formula  space group  case  observed  method  remark  result
AgAlS2  Pna21  -  AgAlS2 (I-42d): band gap 3.19 eV (single crystal, 300 K, thermoreflectance)  HSE06 hybrid DFT  -  theoretical smallest direct gap 3.314 eV
CdGeAs2  Ama2  -  -  r2SCAN meta-GGA  -  density of states within about 0.4 eV of the Fermi level 0.173 states/eV per atom
α-MoB  -  -4.5% uniaxial strain along [001]  -  PBEsol+DMFT  -  largest lasting moment of a d shell in the paramagnet 0.044 μB; largest instantaneous moment of a d shell 1.713 μB; mass enhancement of the quasiparticles 1.079
Ti3Co4Al intermetallic  P4/mmm  -  -  LDA (VWN)  -  density of states within about 0.2 eV of the Fermi level 1.043 states/eV per atom; spin polarisation near the Fermi level 8.43 %; largest spin moment on one atom 0.437 μB
AgAlGeO4  I-4  I-4 order with 100% unlike pairs  -  HSE06 hybrid DFT  -  theoretical band gap 3.52 eV
Rb2NbBr2I4  I4/mmm  -  -  HSE06 hybrid DFT  doubtful: a missing or small moment may come from starting with too little spin, or none  density of states within about 0.2 eV of the Fermi level 0.443 states/eV per atom
Hf5Ta intermetallic  P-62m  -  -  r2SCAN meta-GGA  -  lattice constant a 5.466 Å; lattice constant c 5.013 Å; density 13.74 g/cm³; mean distance to the nearest neighbour 3.068 Å
In2TaNbO8  P2  -  -  HSE06 hybrid DFT  -  theoretical smallest direct gap 5.148 eV; median energy of the optical transitions 9.249 eV
SrScPt2Ga2 intermetallic  P-3m1  -  -  HSEsol  -  theoretical band gap 0.00 eV
BaSbAsO6  P312  -  -  DFT (PBEsol)  -  shear modulus (Hill average) 46.85 GPa; Young's modulus (Hill average) 122.2 GPa; elastic constant C11 224.3 GPa; elastic constant C12 102.2 GPa; elastic constant C13 54.10 GPa
cobalt palladium silicide Co2Pd2Si  Cmmm  -  -  PET-OMat-S (machine-learned potential)  -  shear modulus (Hill average) 48.06 GPa; Young's modulus (Hill average) 130.7 GPa; Poisson's ratio (Hill average) 0.360; longitudinal speed of sound in a polycrystal 5.034 km/s; transverse speed of sound in a polycrystal 2.356 km/s; elastic Debye temperature 329.5 K
Ni7Ag4  C2/m  -  -  EAM (force field)  -  lowest optical phonon at the zone centre (negative if imaginary) 53.42 cm⁻¹
lead tin zirconium oxide Pb2SnZr3O9  Cmmm  -  -  GW (G0W0@r2SCAN)  -  onset of strong absorption (10 per μm) 3.717 eV; reflectance at 589 nm 19.80 %; refractive index at 589 nm 2.603; extinction coefficient at 589 nm 0.000; refractive index at 193 nm 2.488; extinction coefficient at 193 nm 1.847
sodium beryllium lead phosphide Na2BePbP2  P3m1  -2% biaxial strain in the (0001) plane  -  DFT-LDA  -  volume 20.1 Å³/atom
CoPtNiGa  P4/nmm  -  -  HISS  -  magnetic moment 0.60 μB/atom
VRe8 intermetallic  I4/mmm  -  -  PET-OMat-S (machine-learned potential)  -  formation energy 0.16 eV/atom